According to r²SCAN, ZrCrN2 in P4/mmm (+1.5% biaxial strain in the (001) plane) has a volume of 11.2 Å³/atom.

According to PET-MAD-S 1.6 (machine-learned potential), low quartz (SiO₂) (biaxially strained by +1.5% in the (11-20) plane) has a volume of 13.0 Å³/atom. Measurements on unstrained SiO2 (P3121) find a volume of 12.62 Å³/atom (diffraction).